Benchmark for C6H8CdCl2N2 (P21/m)

Volume. Calculations give 11.38 Å³/atom with r2SCAN+rVV10. Measurements give 11.86 Å³/atom (293 K, diffraction).